Simulation summary

crystal & space group & experiment & functional & result \\
\hline
InP & - & band gap 1.29 eV (zincblende, 300 K), band gap 1.35 eV (cubic (-43m)) & HSE06 & calculated least direct gap 1.42 eV; calculated band gap with spin-orbit coupling 1.39 eV \\
HgIr$_2$S$_4$ & Fd$\bar{3}$m, cubic & - & HSE06 & calculated least direct gap 2.02 eV; calculated band gap with spin-orbit coupling 1.85 eV \\
Li$_2$Be$_2$O$_3$ & Cmc2$_1$, orthorhombic & - & HSE06 & calculated least direct gap 8.18 eV \\
Ge & - & - & HSE06 & calculated least direct gap 0.77 eV; calculated band gap with spin-orbit coupling 0.66 eV \\
Sr4SnSe2S3 & Imm2 & - & HSE06 & calculated least direct gap 1.33 eV; calculated band gap with spin-orbit coupling 1.30 eV \\
LuWO$_5$ & C2/c, monoclinic & - & r2SCAN+U & calculated least direct gap 1.31 eV \\
pure-silica chabazite (SiO$_2$) & R$\bar{3}$m, rhombohedral & SiO2 (P42/mnm): optical gap 8.75 eV (single crystal, 290 K, optical absorption threshold) & HSE06 & calculated least direct gap 7.55 eV \\
Mg2SI2 & P-3m1 & - & HSE06 & calculated least direct gap 3.59 eV \\